Simulation summary

Rb2V3O8 [P4bm] / HSE06, on the structure from r2SCAN+U, of the electrons alone, at long wavelengths / index of refraction: 1.762 / optical anisotropy Δn: 0.198
sigma-Ni2P2O7 [P21/c], temperature: 300 / Boltzmann equation in the hybrid HSE06 (remark: without scattering by spins) / direction-averaged lattice thermal conductivity κ_lat at room temperature from the HSE06 phonon BTE: 2.64 W/(m·K) / κ_L along the lowest-κ direction at room temperature (HSE06, BTE): 2.30 W/(m·K) / anisotropy factor κ_lat(max)/κ_lat(min) at room temperature from the BTE with the HSE06 hybrid functional: 1.31
Mg14CdZnO16 [I4/mmm] / r2SCAN meta-GGA / lattice contribution to the thermal conductivity along a at room temperature (Boltzmann transport, r2SCAN functional): 16.03 W/(m·K) / lattice contribution to the thermal conductivity along b at room temperature (Boltzmann transport, r2SCAN meta-GGA): 16.03 W/(m·K) / c-axis lattice thermal conductivity at room temperature from the Boltzmann transport equation with r2SCAN: 16.10 W/(m·K) / Λ at κ_cum/κ_L = 0.5 (r2SCAN phonon BTE, 300 K): 164.8 nm / r2SCAN-BTE orientationally averaged lattice thermal conductivity at room temperature in the isotopically pure limit: 16.52 W/(m·K) / 4-phonon to total scattering rate ratio for heat-carrying modes (phonon BTE, r2SCAN, 300 K): 6.7 %
wurtzite-derived orthorhombic zinc tin nitride [Pna2_1], carriers: holes / HSE06 hybrid DFT / HSE06 hole effective mass along the lightest direction: 0.95 mₑ / HSE06 hole effective mass along the heaviest direction: 1.84 mₑ / assured HSE06 hole DOS effective mass: 1.55 mₑ / p-type Fermi surface complexity factor calculated with the HSE06 hybrid functional: 1.2 / assured N_v*K* for holes (HSE06): 1.2 / minimum vertical separation between the two highest valence bands near the VBM (HSE06): 0.02 eV
BaP2 [P21/c] / strained cells' levels (r2SCAN, without spin-orbit coupling) / conduction-band deformation potential: 2.7 eV
Zr4SiC3 [P6_3/mmc] / phonons alone in r2SCAN, at 300 K / r2SCAN electron mean free path at room temperature: 6.8 nm
CuIn2PSe2 [I-4m2] / Boltzmann equation in r2SCAN+rVV10 / wave-like tunneling fraction of the lattice thermal conductivity at room temperature from the Boltzmann transport equation with r2SCAN: 0.95 % / lattice thermal conductivity anisotropy ratio κ_max/κ_min at room temperature (BTE, r2SCAN): 1.35 / smallest principal value of the lattice thermal conductivity tensor at room temperature from the Boltzmann transport equation with r²SCAN: 7.69 W/(m·K) / r2SCAN BTE mode-averaged phonon linewidth normalized by frequency at room temperature: 2.78 % / mean phonon thermal conductivity κ_ph at room temperature calculated using r2SCAN with van der Waals corrections: 9.5 W/(m·K)
hexagonal WC [P-6m2], start: PBEsol / G₀W₀@PBEsol / electron lifetime at 2 eV (G0W0 on PBEsol): 12.7 fs / inelastic mean free path λ for electrons at 2 eV from one-shot GW with a PBEsol starting point: 9.6 nm / inelastic lifetime τ of 2 eV holes from PBEsol-based G0W0: 9.9 fs / hole inelastic mean free path at 2 eV (G0W0 on top of PBEsol): 3.6 nm / inelastic mean free path λ for electrons at 5 eV from one-shot GW with a PBEsol starting point: 1.9 nm
Mg4ZnO5 [I4/m], temperature: 300 / r2SCAN+rVV10 / c-axis lattice thermal conductivity at room temperature from the Boltzmann transport equation with r2SCAN: 20.32 W/(m·K)
cubic perovskite barium zirconate / B3LYP, of the electrons alone, at long wavelengths / optical anisotropy Δn: 0.000 / index of refraction: 2.052
ZnScGaO4 [P4322], (210) surface / r2SCAN+rVV10 / surface energy σ: 1.65 J/m2
Ta3C2 [R-3m] / r2SCAN meta-GGA / resistivity scaling figure of merit ρ_0 × λ: 13.3 10⁻¹⁶ Ω m² / ρ_0λ along the optimal transport axis: 9.0 10⁻¹⁶ Ω m² / ρ × λ (worst-case axis): 17.5 10⁻¹⁶ Ω m² / current spin polarisation (positive for majority spin): 0.00 %
chalcopyrite silver aluminum telluride / HSE06 hybrid DFT / total magnetic moment per atom: 0.00 Bohr magnetons per atom
ZrZn2Ge2 [P-3m1] / r2SCAN+rVV10 / total magnetic moment per atom: 0.00 Bohr magnetons per atom
SrRhBi [P2_1/c] / r2SCAN+rVV10 / formation energy per atom: -0.62 eV atom⁻¹
Li3LaBi2 [P-3m1] / r2SCAN+rVV10 / volume per atom: 24.2 Å^3/atom; vs experiment: volume = 24.06 Å³/atom (200 K, diffraction)
Sr3GaN3 [P6_3/m] / r2SCAN+rVV10 / formation energy per atom: -0.86 eV atom⁻¹
MgHgO2 [R-3m] / r2SCANh (remark: without LO-TO splitting) / highest optical phonon frequency at Γ: 699 cm-1
Mg2PN3 [Cmc21] / r2SCAN meta-GGA / lattice contribution to the thermal conductivity along a at room temperature (Boltzmann transport, r2SCAN functional): 22.40 W/(m·K) / lattice contribution to the thermal conductivity along b at room temperature (Boltzmann transport, r2SCAN meta-GGA): 29.08 W/(m·K) / c-axis lattice thermal conductivity at room temperature from the Boltzmann transport equation with r2SCAN: 31.98 W/(m·K) / Λ at κ_cum/κ_L = 0.5 (r2SCAN phonon BTE, 300 K): 108.8 nm / r2SCAN-BTE orientationally averaged lattice thermal conductivity at room temperature in the isotopically pure limit: 28.52 W/(m·K) / 4-phonon to total scattering rate ratio for heat-carrying modes (phonon BTE, r2SCAN, 300 K): 5.8 %
Pt2InTe3 [P-3m1], pH: 7 / a Pourbaix diagram (r2SCAN, with tabulated energies of ions and oxides) / Pourbaix decomposition energy at pH 7 and 1.23 V: 2.54 eV atom⁻¹ / fraction of atoms, not counting oxygen and hydrogen, that pass into solution or the gas phase at pH 7 and a potential of 1.23 V: 50 % / volume ratio of oxygen-containing solid products to the parent phase at pH 7 and 1.23 V: 0.6
silver selenide [Pnma] / HSE06 hybrid DFT / theoretical direct gap E_g^dir: 0.37 eV; vs experiment: Ag2Se (orthorhombic, P212121): band gap = 0.15 eV
LaIrGeO [P4/nmm] / r2SCAN meta-GGA / theoretical density: 9.43 g/cm^3 / formation energy ΔE_cp relative to the most competing phases: -49 meV/atom / cohesive energy (E_coh): 6.44 eV atom⁻¹ / D(E_F): 0.18 per eV per atom
K2NaBP2 [C2/m] / HSE06 hybrid DFT / largest principal value of the lattice thermal conductivity tensor at room temperature (HSE06, phonon BTE): 0.98 W/(m·K)
MgNiO2(1 1 0) slab [P4/mmm] / r2SCAN+U / ionization potential (IP): 5.09 eV
IrCu2Ga7 [P4/mnc], (110) surface / r2SCAN meta-GGA / electron work function: 4.17 eV
chalcopyrite lithium indium telluride [I-42d], temperature: 300, mass of: In, mass: 7.0 / Boltzmann equation in r2SCAN+rVV10, with In's mass set to 7 / κ_l,avg (300 K, BTE, r2SCAN, mass of one element modified): 5.40 W/(m·K) / maximum directional κ_L at room temperature from the r2SCAN phonon Boltzmann transport equation with one element's mass modified: 6.43 W/(m·K) / r2SCAN BTE phonon thermal conductivity κ_ph in the direction of poorest heat conduction at room temperature, with one element assigned a different mass: 4.88 W/(m·K) / r2SCAN-BTE phonon thermal conductivity anisotropy factor (highest/lowest direction) at room temperature after changing the atomic mass of one element: 1.32 / orientationally averaged lattice thermal conductivity κ_l at room temperature with monoisotopic elements and mass substitution on one species (Peierls–Boltzmann equation, r2SCAN): 5.56 W/(m·K) / mean phonon Γ/ω at room temperature (r2SCAN BTE, atomic mass of one species altered): 1.65 %
indium nitride [F-43m] / r2SCAN meta-GGA / volume per atom: 15.6 Å^3/atom; vs experiment: InN (P63mc): volume = 15.39 Å³/atom (diffraction)
Zr5Ti7O24 [Pc] / r2SCANh / theoretical direct gap E_g^dir: 4.53 eV / theoretical electronic band gap E_g with SOC included: 4.53 eV / theoretical density: 5.10 g/cm^3 / formation energy ΔE_cp relative to the most competing phases: 14 meV/atom
Ti2TaAlC2 [P63/mmc] / r2SCAN+rVV10 / formation energy per atom: -0.85 eV atom⁻¹
RaCaCrF7(1 0 0) slab [P2_1/c], spin-unpolarized / r2SCAN+U / surface energy σ: 0.52 J/m2
alpha-CuVO3(13-41) slab / r2SCAN meta-GGA / surface energy σ: 0.47 J/m2
In2GeSe(1 0 2) slab [I-42d] / r2SCAN meta-GGA / surface energy σ: 0.53 J/m2